With RPBE, we obtain for Al4PAs3 (No. 25) a volume of 23.4 Å³/atom.
Calculations on Ca2Rb2Cl5Br (No. 65) with PET-OMat-S (machine-learned potential) yield a volume of 32.9 Å³/atom.
With PBE, we obtain for Sn2Hf2S5Se2Te (No. 1) a volume of 26.4 Å³/atom.
Calculations on AlGa3In2Sb2As4 (No. 8) with MACE-MPA-0+D3(BJ) (machine-learned potential) yield a volume of 26.6 Å³/atom.
In the lab, V2Cd2O7 (P-1) shows a volume of 12.79 Å³/atom (296 K, diffraction). With LDA+U, we obtain for V2Cd2O7 (No. 12) a volume of 13.6 Å³/atom.
Calculations on Sr2Au2PBi (Amm2) with PBEsol yield a volume of 26.0 Å³/atom.
Calculations on Al2InAsSb2 (No. 8) with PBE yield a volume of 29.7 Å³/atom.
With PET-OMat-S (machine-learned potential), we obtain for Na2KCl3 (No. 71) a volume of 26.4 Å³/atom.
Calculations on AlInN2 (No. 8) with PET-OMat-S (machine-learned potential) yield a volume of 13.1 Å³/atom.
Calculations on Na3YIn2S6 (C2/m) with r²SCAN yield a volume of 21.5 Å³/atom.
Calculations on BiTeCl (No. 186) with SevenNet-0+D3(BJ) (machine-learned potential) yield a volume of 32.5 Å³/atom.
Calculations on TiZrSi4 (No. 6) with SevenNet-l3i5 (machine-learned potential) yield a volume of 15.5 Å³/atom.
Calculations on PdNi2 (I4/mmm) with MACE-MPA-0 (machine-learned potential) yield a volume of 12.5 Å³/atom.
Calculations on KMnS2 (C2/c) with PBE yield a volume of 24.8 Å³/atom.
With PBE, we obtain for Zn3Cd2MgO6 (No. 5) a volume of 13.7 Å³/atom.
With SevenNet-0 (machine-learned potential), we obtain for Mn8ZrHf3 (No. 156) a volume of 14.2 Å³/atom.